Computed values

K2SrTa2O7 [I4/mmm]
functional: HSE06
calculated band gap: 3.63 eV
measured: optical gap 3.8 eV (roughly, at an unstated temperature, by diffuse reflectance, on a powder)

Pb4GeTe5 [I4]
functional: mBEEF
remark: doubtful
hole mass (harmonic mean over directions): 0.181 m_e

ZnCu7 [Fm-3m]
functional: SevenNet-0 (machine-learned potential)
bulk modulus: 139 GPa

CaNiGe2 [Cmcm]
functional: MACE-MPA-0 (machine-learned potential)
bulk modulus: 76 GPa

gamma-Bi2Sn2O7
functional: HSE06
calculated smallest direct gap: 4.242 eV

InGa2AlSb4 [P-42m]
functional: PBEsol
remark: without LO-TO splitting
highest zone-center phonon: 308 cm-1

Sb2SSeTe [C2/m], -1% biaxial strain parallel to (100)
functional: rev-vdW-DF2
volume: 27.9 Å³/atom

LiMgSc8Ag2Zn4 [P2/m]
functional: r2SCAN
lattice constant a: 8.326 Å
lattice constant b: 4.800 Å
lattice constant c: 8.349 Å
density: 4.583 g/cm³
mean distance to the nearest neighbour: 2.887 Å
β of the conventional cell: 109.5 °

TiRu2Ni [I-4m2]
functional: r2SCAN
formation energy: -0.26 eV/atom

HfCdMg2 [P4/mmm], cell parameters taken from TiCdMg2
functional: PBEsol
bulk modulus: 91 GPa

LaYCN2O2 [P3m1]
functional: LAK
electron effective mass: 0.84 m_e

Cd2InSbO6 [R3], +0.75% axial strain in the [0001] direction
functional: PBEsol
electron effective mass: 0.15 m_e

K2TaNbO6 [R3m]
functional: r2SCAN
remark: doubtful
hole mass (harmonic mean over directions): 1.490 m_e

Nb2S2SeTe, freestanding sheet
functional: WC+SOC
density of states within about 0.2 eV of the Fermi level: 0.814 states/eV per atom

cooperite (PtS), +0.75% biaxial strain parallel to (001)
functional: r2SCAN
remark: without LO-TO splitting
highest zone-center phonon: 471 cm-1

MnNiTe [R3m]
functional: r2SCAN
remark: doubtful
electron effective mass: 0.07 m_e

Hg2Be2SeTe3 [P3m1], +0.8% biaxial strain in the (10-10) plane
functional: PBEsol
energy relative to the unstrained cell: 0.942 meV/atom
mean in-plane stress, positive in tension: 0.735 GPa

MoPdSi [Pnma]
functional: MACE-MPA-0 (machine-learned potential)
remark: doubtful: it relaxed to a cell whose proportions differ from the given one's by over 8%; without LO-TO splitting
highest zone-center phonon: 331 cm-1

Pb4GeS2Se3 [R-3m]
functional: HSE06
remark: doubtful
hole mass (harmonic mean over directions): 0.125 m_e

LuScTl2Se4 [P2/m]
functional: PBEsol
formation energy: -1.27 eV/atom

Ca6MoWO12 [R-3]
functional: PBEsol
volume: 13.7 Å³/atom

BaAuZn2Ga [I4mm]
functional: r2SCAN
elastic constant C33: 78.85 GPa
elastic constant C44: 26.46 GPa
Poisson's ratio (Hill average): 0.381
longitudinal speed of sound in a polycrystal: 3.182 km/s
transverse speed of sound in a polycrystal: 1.395 km/s
elastic Debye temperature: 166.8 K

Ca5Cd4Al [P4/mmm]
functional: PET-OMAD-S (machine-learned potential)
volume: 26.3 Å³/atom

Ti3Mo4 [I4/mmm], under 5 GPa pressure
functional: optB88-vdW
density of states within about 0.2 eV of the Fermi level: 1.075 states/eV per atom